{"compound": "eta-AuSn4", "space_group": "Ccce", "method": "DFT (PBEsol)", "V/N [Å³/atom]": 24.9, "experiment": "AuSn4 (Aea2): volume = 24.84 Å³/atom (diffraction)"}